According to r²SCAN+rVV10, monoclinic Li<sub>2</sub>PuRb<sub>2</sub>Se<sub>4</sub> [No. 12] has a V/N of 27.0 Å3/atom.

At the r2SCAN level, Sr11Ga4Sn3 [Fm-3m] shows a V/N of 35.4 Å3/atom.

According to r²SCAN+rVV10, monoclinic BaCl<sub>3</sub>H [No. 14] has a V/N of 25.4 Å3/atom.

According to r2SCAN, tetragonal Au<sub>4</sub>Cu<sub>15</sub>Pt [No. 123] has a V/N of 12.9 Å3/atom.

According to r2SCAN, orthorhombic CuPt<sub>5</sub> [No. 65] has a V/N of 14.7 Å3/atom.

According to r²SCAN+rVV10, rhombohedral P<sub>2</sub>S<sub>6</sub>Te [No. 146] has a V/N of 23.6 Å3/atom.

According to r²SCAN+U+rVV10, triclinic ordered Cs<sub>0.5</sub>K<sub>0.5</sub>TiBr<sub>4</sub> [No. 2] has a V/N of 36.3 Å3/atom.

At the r2SCAN level, cubic Cl<sub>3</sub>Li<sub>13</sub>N<sub>10</sub>P<sub>4</sub> [No. 225] shows a V/N of 11.1 Å3/atom. In the lab, it shows a volume of 11.27 Å³/atom (298 K, diffraction).